Simulation summary

Within DFT (PBEsol), a neutral Ba vacancy in BaMgLa2O5 (space group Immm) (45-atom cell) is found to have a computed widest gap near the Fermi level of 3.192 eV and a computed gap between filled and empty levels of 0.000 eV.
Within HSE06 hybrid DFT, a neutral missing zinc atom (v_Zn) (6-fold site) in MgZn2WO6 (space group R3, rhombohedral) (40-site supercell) is found to have a computed widest gap near the Fermi level of 3.613 eV, a computed gap between filled and empty levels of 0.223 eV, a net spin moment of the cell of 2 μB and a largest spin moment on one atom of 0.239 μB.
Sulfur on the iodine site (S_I) (site 2 of 2) in Na5BrI4 (space group I4/mmm, tetragonal) (substitution level 1/12) was studied in DFT-LDA, where its computed widest gap near the Fermi level equals 3.034 eV and its computed gap between filled and empty levels equals 0.000 eV.
Within r2SCAN-L, selenium on the phosphorus site (Se_P) in Ga3AlP2Sb2 (space group C2, monoclinic) (substitution level 1/8) is found to have a computed widest gap near the Fermi level of 0.977 eV and a computed gap between filled and empty levels of 0.000 eV.
Zirconium on the titanium site (Zr_Ti) in Hf2TiO6 (space group P4_2/mnm, tetragonal) (substitution level 1/4) was studied in HSE06 hybrid DFT, where its computed widest gap near the Fermi level equals 4.362 eV and its computed gap between filled and empty levels equals 4.362 eV.
NaBi2TaO6 (space group R3, rhombohedral) was studied in BEEF-vdW, where its computed widest gap near the Fermi level equals 3.323 eV and its computed gap between filled and empty levels equals 3.323 eV.
Germanium on the phosphorus site (Ge_P) in WZ InP (substitution level 1/18) was studied in HSE06 hybrid DFT, where its computed widest gap near the Fermi level equals 1.124 eV and its computed gap between filled and empty levels equals 0.000 eV. Experiment gives InP (P63mc) a band gap of 1.42 eV (nanostructure, 300 K, photoluminescence).
Within r2SCAN meta-GGA, La substituting for Sr (site 3 of 5) in Sr5Ca3Si4 (space group Pm) (1 in 10) is found to have a computed widest gap near the Fermi level of 0.492 eV and a computed gap between filled and empty levels of 0.000 eV.
Iodine on the selenium site (I_Se) in Al2GeSe (space group I-42d, tetragonal) (substitution level 1/10) was studied in r2SCAN meta-GGA, where its computed widest gap near the Fermi level equals 1.366 eV and its computed gap between filled and empty levels equals 0.000 eV.
Within PBEsol+D3(BJ), LiInS2 (space group Pna2_1, orthorhombic) is found to have a computed widest gap near the Fermi level of 2.219 eV and a computed gap between filled and empty levels of 2.219 eV. Experimentally, it has a band gap of 3.57 eV (orthorhombic).
Within GW (G0W0@r2SCAN), iron on the copper site (Fe_Cu) in chalcopyrite CuAlTe2 (substitution level 1/8) (remark: doubtful) is found to have a computed widest gap near the Fermi level of 0.919 eV. Measurements on undoped CuAlTe2 (I-42d) find a band gap of 2.06 eV.
Bismuth on the manganese site (Bi_Mn) in MnCl2Br2 (space group P-1, triclinic) (substitution level 1/6) was studied in GW (G0W0@r2SCAN) (remark: doubtful), where its computed widest gap near the Fermi level equals 1.181 eV and its computed gap between filled and empty levels equals 1.181 eV.